We ran CHGNet 0.3.0 (machine-learned potential) on trigonal barium antimonate (space group P-31m) ((0001) in-plane biaxial strain of +2.4%) and found that its cell volume per atom is 16.5 A^3/atom. When unstrained BaSb2O6 (P-31m) is measured, the volume is 15.59 Å³/atom (294 K, diffraction). When orthorhombic intermetallic SrInSn (space group Pnma) is calculated with PBE+D3(BJ), the mean density of states in a window of roughly ±0.4 eV centred on EF is 0.389 states/eV per atom. We ran r2SCAN on Al2TeS (space group Fmmm) (at 3 GPa) and found that its cell volume per atom is 23.3 A^3/atom. We ran r2SCAN on orthorhombic SnSi2O6 (space group C222) and found that its cell volume per atom is 16.1 A^3/atom. We ran PBE on orthorhombic intermetallic InSn5 (space group F222) ((001) in-plane biaxial strain of +2%) and found that its mean density of states in a window of roughly ±0.2 eV centred on EF is 0.527 states/eV per atom, its energy difference ΔE with respect to the unstrained lattice is 5.086 meV/atom and its ⟨σ∥⟩ (tension positive) is 1.386 GPa. When rhombohedral niobium telluride (Nb4Te3) (space group R-3m) (fixed Bi4Te3 cell) is calculated with r2SCAN+rVV10 (remark: doubtful), the mean density of states in a window of roughly ±0.2 eV centred on EF is 0.613 states/eV per atom. When rhombohedral Si3C (space group R3m) (uniaxial [0001] strain of -2%) is calculated with PBEsol (remark: doubtful: the k-mesh, or the interpolation on it, may be too coarse), the cell volume per atom is 14.2 A^3/atom. When rhombohedral gallium aluminum phosphide (GaAlP2) (space group R3m) is calculated with GFN1-xTB (tight binding), the lowest zone-center optical phonon frequency (negative if imaginary) is 82.32 cm^-1. We ran LDA on rock-salt MgS (space group Fm-3m) and found that its mh* (harmonic average over directions) is 0.482 m_0. When Ag (space group Fm-3m) is calculated with SCAN (remark: doubtful), the mean carrier speed at the Fermi energy is 14.76 10⁵ m/s. When anhydrite (CaSO4) (space group Cmcm) (+1% biaxial strain in the (100) plane, other dimensions held) is calculated with PBEsol, the lowest zone-center optical phonon frequency (negative if imaginary) is 64.48 cm^-1, the mean clamped-ion dielectric constant is 2.720 and the static refractive index n(0) averaged over directions is 1.649. Experiment gives unstrained CaSO4 (Cmcm) a refractive index of 1.576 (at 589 nm). Experiment gives unstrained CaSO4 (anhydrite, Cmcm) an electronic permittivity of 2.5 (polycrystal, optical frequencies). When trigonal copper zinc oxide (CuZn3O4) (space group P3m1) is calculated with MACE-MPA-0 (machine-learned potential), the c44 is 25.58 GPa, the Poisson's ratio (Hill) is 0.388, the longitudinal sound speed in the polycrystalline material is 5.568 km s⁻¹, the speed of sound (shear waves, polycrystal) is 2.381 km s⁻¹ and the Debye temperature from elastic constants is 347.3 K. We ran GW (G₀W₀@PBE) on cubic SrHfO3 (space group Pm-3m) and found that its theoretical VBM–CBM gap is 5.58 eV. Measurements on it find a band gap of 6.1 eV (cubic perovskite). When rhombohedral CaCNAs (space group R3m) is calculated with MACE-MPA-0 (machine-learned potential), the cell volume per atom is 21.4 A^3/atom. We ran PET-OMat-S+D3(BJ) (machine-learned potential) on K4PbCS (space group R3m) and found that its lowest zone-center optical phonon frequency (negative if imaginary) is 25.20 cm^-1. We ran MACE-MPA-0 (machine-learned potential) on tetragonal SnGe4Se5 (space group I4/mmm) and found that its cell volume per atom is 23.7 A^3/atom. When a sheet of GaTe is calculated with PBEsol, the electron affinity χ is 3.82 eV. We ran SevenNet-0 (machine-learned potential) on orthorhombic lanthanum thorium tungsten boride (LaThW2B8) (space group Amm2) ((001) in-plane biaxial strain of +0.75%) and found that its energy difference ΔE with respect to the unstrained lattice is 1.048 meV/atom and its ⟨σ∥⟩ (tension positive) is 1.916 GPa. When trigonal SiGe (space group P3m1) is calculated with LDA (remark: without LO-TO splitting), the highest-frequency Γ mode without LO–TO splitting is 489 cm^-1. Experiment gives Si0.5Ge0.5 (diamond-type random alloy, Fd-3m) a highest zone-centre phonon of 490 cm⁻¹ (film, 300 K, Raman scattering). When tetragonal lithium cadmium iron oxide (Li2CdFeO3) (space group P42/mnm) is calculated with r2SCAN, the magnetic moment per atom is 0.00 μB/atom. We ran HSE06@PBE on NaInS2 (space group R-3m) (+1% biaxial strain in the (0001) plane) and found that its theoretical VBM–CBM gap is 2.80 eV. Experimentally, unstrained NaInS2 (R-3m) has a band gap of 2.3 eV. We ran r2SCAN on monoclinic intermetallic AgCu4Al5 (space group C2/m) (uniaxial [010] strain of +3.6%) and found that its lattice constant a is 12.21 Å, its cell length b is 4.208 Å, its lattice parameter c is 6.955 Å, its density ρ is 5.625 g/cm3, its average nearest-neighbor distance is 2.477 Å and its distance from silver to the closest atom in its first coordination shell is 2.631 Å. When Ag2PbGeTe4 (space group Ama2) is calculated with optB88-vdW, the theoretical direct gap Eg,dir is 0.650 eV. We ran PBE0@PBE on diamond cubic silicon and found that its theoretical direct gap Eg,dir is 3.913 eV. In experiments on it, the smallest direct gap is 3.4 eV (300 K). When LaScFe2O6 (space group R32) is calculated with PBEsol, the cell volume per atom is 10.6 A^3/atom. We ran MS2 on cubic intermetallic TaCu (space group Pm-3m) (initial structure: P4/mmm) (remark: doubtful: it includes the strain energy of another functional's geometry) and found that its enthalpy of formation is 0.17 eV atom⁻¹. We ran PBEsol on orthorhombic indium copper oxide (InCuO) (space group Cmme) (remark: doubtful) and found that its enthalpy of formation is -0.47 eV atom⁻¹. When FeB-type YNi (under 10 GPa) is calculated with PBEsol, the lattice constant a is 6.620 Å, the cell length b is 4.089 Å, the lattice parameter c is 5.162 Å, the density ρ is 7.015 g/cm3, the average nearest-neighbor distance is 2.623 Å and the distance from yttrium to the closest atom in its first coordination shell is 2.738 Å. In experiments on YNi (Pnma), a = 7.12 Å (single crystal, single-crystal rotation and Weissenberg X-ray photographs, on the paper's own axes). When monoclinic arsenic selenide (space group C2/m) (uniaxial [001] strain of -1%) is calculated with LDA (remark: doubtful: the k-points may have missed a band edge, or a crossing of bands), the mh* (harmonic average over directions) is 0.194 m_0. We ran CHGNet 0.3.0 (machine-learned potential) on TiTaO4 (space group P-4m2) (at 4.5 GPa) and found that its cell volume per atom is 10.4 A^3/atom. We ran HSE06@PBE on tetragonal strontium bismuth niobium oxide (Sr2BiNbO6) (space group I4/m) and found that its theoretical direct gap Eg,dir is 3.485 eV. When cubic sodium strontium yttrium selenide (Na3SrYSe4) (space group P-43m) is calculated with LDA (remark: doubtful: it includes the strain energy of another functional's geometry), the enthalpy of formation is -1.22 eV atom⁻¹.